Calculated properties

Within r2SCAN, KTe₂Y (R-3m, #166) is found to have a volume of 35.7 Å³ per atom.
IrNiV₆ (Pm-3, #200) was studied in PBEsol, where its volume equals 12.8 Å³ per atom.
Within LDA, Ba2Sr2Ti2Se5S3 (P1) (remark: doubtful) is found to have a hole mass (harmonic mean over directions) of 1.242 m_e.
Ag₂KO₄Rb (Amm2, #38) was studied in MACE-MPA-0 (machine-learned potential), where its bulk modulus equals 31 GPa.
HfGa7 (Fm-3m) was studied in rev-vdW-DF2, where its density of states within about 0.2 eV of the Fermi level equals 0.486 states/eV per atom.
Within HSE06, Li₂Se (dilithium selenide) (Fdd2, #43) is found to have a volume of 17.3 Å³ per atom. Experiment gives Li2Se (Fm-3m) a volume of 18.05 Å³/atom (diffraction).
AlBP2 (P3m1) (+1.5% uniaxial strain along [1-100], other dimensions held) was studied in r2SCAN, where its mean distance to the nearest neighbour equals 2.093 Å, its shortest distance from Al to its first shell of neighbours equals 2.268 Å and its longest distance from Al to its first shell of neighbours equals 2.379 Å.
Within PBEsol, K₄Sb₂Zn (R-3m, #166) is found to have an electron effective mass of 0.23 electron masses.
Within PBEsol+D3(BJ), AgBaO₂ (P4/mmm, #123) is found to have a volume of 15.8 Å³ per atom.
O₃SnTi (P2₁/m, #11) was studied in rVV10, where its volume equals 14.9 Å³ per atom.
KO₂Rh (R-3m, #166) was studied in RPA@r2SCAN, where its formation energy equals -1.27 eV per atom.
AsGa₃P₂ (I-4m2, #119) (-2% (001) biaxial strain) was studied in SCAN, where its energy relative to the unstrained cell equals 7.529 meV/atom and its mean in-plane stress, positive in tension equals -3.037 GPa.
C₂CaCdN₄ (R-3m, #166) (superlattice with 1/1 periodicity) was studied in PET-OMAD-S (machine-learned potential), where its shear modulus (Hill average) equals 19.24 GPa, its Young's modulus (Hill average) equals 53.54 GPa, its elastic constant C11 equals 104.3 GPa, its elastic constant C12 equals 48.81 GPa, its elastic constant C13 equals 65.50 GPa and its elastic constant C33 equals 224.0 GPa.
beta-As2Te3 (R-3m) (-1.5% uniaxial strain along [0001]) was studied in CHGNet 0.3.0+D3(BJ) (machine-learned potential) (remark: without LO-TO splitting), where its highest zone-center phonon equals 194 cm⁻¹. In experiments on unstrained As2Te3 (R-3m), the highest zone-centre phonon is 198.3 cm⁻¹ (powder, 295 K, Raman scattering).
Within PBEsol, BrCl₄ITl₂Zr (Cm, #8) (+1.5% (001) biaxial strain) is found to have an energy relative to the unstrained cell of 1.067 meV/atom and a mean in-plane stress, positive in tension of 0.358 GPa.
ZrMoSi6 (P4/mmm) was studied in PBEsol, where its density of states within about 0.2 eV of the Fermi level equals 0.630 states/eV per atom, its spin polarisation near the Fermi level equals -3.01 % and its largest spin moment on one atom equals 0.210 μB.
wurtzite germanium carbide (P6₃mc, #186) was studied in PBEsol, where its volume equals 11.9 Å³ per atom.
Al₃As₂P (Imm2, #44) (+1.5% (001) biaxial strain) was studied in rSCAN, where its computed smallest direct gap equals 1.967 eV.
ClITl₂ (Amm2, #38) (+0.5% (001) biaxial strain) was studied in rVV10 (remark: without LO-TO splitting), where its highest zone-center phonon equals 110 cm⁻¹.
Within B1WC, zinc-blende BP (F-43m) (+2% uniaxial strain along [110]) is found to have a computed band gap of 1.83 eV. As measured, unstrained BP (F-43m) has a band gap of 2.0 eV (300 K).
LaFBrI (R3m) was studied in vdW-DF-C09, where its bulk modulus equals 32 GPa.
SnS₂ (stannic sulfide) (Pbca, #61) (same cell size and shape as ZrS₂) was studied in PBEsol, where its lowest optical phonon at the zone centre (negative if imaginary) equals -43.63 cm⁻¹.
BiDy₄Pt₄Sb₃ (P-43m, #215) was studied in PET-OMat-S (machine-learned potential), where its volume equals 24.4 Å³ per atom.
Within LDA, MnRh₂Sn (I4/mmm, #139) is found to have a density of states within about 0.4 eV of the Fermi level of 0.396 states/eV per atom and a largest spin moment on one atom of 3.653 μB.
Within r2SCAN, Sc3Ir2In3 (P-62m) (on the lattice of Ti3Ir2In3) is found to have a resistivity from phonons at 300 K (in the basal plane) of 31.90 μΩ cm, a resistivity from phonons at 300 K (along c) of 13.90 μΩ cm, an electron-phonon coupling constant λ of 0.372 and an electrons' mean free path at 300 K of 6.743 nm.
Within PBEsol, Pt₂ZnZr (P4/mmm, #123) is found to have a density of states within about 0.2 eV of the Fermi level of 0.680 states/eV per atom, a mean Fermi velocity of 3.948 10⁵ m/s, a shear modulus (Hill average) of 54.04 GPa, a Young's modulus (Hill average) of 148.3 GPa, an elastic constant C11 of 241.8 GPa and an elastic constant C12 of 168.4 GPa.
Within MACE-MPA-0 (machine-learned potential), Ba₂GeO₄ (dibarium germanate) (I4/mmm, #139) (+2% [001] uniaxial strain) is found to have an energy relative to the unstrained cell of 2.205 meV/atom and a uniaxial stress, positive in tension of 2.176 GPa.
CrMo3Ru2 (R-3m) (+2.4% biaxial strain in the (11-20) plane) was studied in HSE06, where its lowest optical phonon at the zone centre (negative if imaginary) equals 53.68 cm⁻¹.
TaCu2Al (P4/mmm) was studied in SevenNet-l3i5 (machine-learned potential), where its shear modulus (Hill average) equals 49.94 GPa, its Young's modulus (Hill average) equals 135.3 GPa, its elastic constant C11 equals 237.3 GPa, its elastic constant C12 equals 127.5 GPa, its elastic constant C13 equals 128.4 GPa and its elastic constant C33 equals 172.9 GPa.
MoTi₂ (I4/mmm, #139) was studied in HSE06, where its volume equals 16.5 Å³ per atom.
Within SCAN+rVV10, Li4BaSb2 (R-3m) is found to have a formation energy of -0.88 eV per atom.
F₅KTi (Immm, #71) was studied in PBEsol (remark: without LO-TO splitting), where its highest zone-center phonon equals 649 cm⁻¹.